Simulation summary

Calculations on Rh5Pt3 [I-4m2] with r²SCAN yield an atomic volume of 14.3 Å³ per atom.
Calculations on CsAgAu2Se2 [C2/m] (-1.6% biaxial strain parallel to (001)) with r²SCAN yield an atomic volume of 32.3 Å³ per atom.
With PET-MAD-S 1.6 (machine-learned potential), we obtain for Li2AgAuSb4 [P1] an atomic volume of 25.1 Å³ per atom.
Calculations on Au2CdGeSe2Te2 [Fmm2] with PBEsol yield an atomic volume of 28.2 Å³ per atom.
Calculations on La2CoIr3B4C2 [P-4m2] with PBEsol yield an atomic volume of 12.5 Å³ per atom.
With HSE06+D3, we obtain for TiCl2 [Fmm2] (+0.5% biaxial strain in the (010) plane) an atomic volume of 19.3 Å³ per atom.
With LDA, we obtain for V2PdAu [P4/mmm] an atomic volume of 13.9 Å³ per atom.
Calculations on IrGe4 [P3121] with HSE06 yield an atomic volume of 17.4 Å³ per atom.
Calculations on IrAuCu4 [Pmmm] with r²SCAN yield an atomic volume of 13.1 Å³ per atom.
Calculations on Hg4Se2STe [I-42m] with r²SCAN yield an atomic volume of 30.1 Å³ per atom.
Calculations on Ba2Li6In [P-3m1] with HISS yield an atomic volume of 29.6 Å³ per atom.
With GFN1-xTB (tight binding), we obtain for wurtzite AlAs [P63mc] an atomic volume of 21.7 Å³ per atom. When AlAs (F-43m) is measured, the volume is 22.67 Å³/atom (diffraction).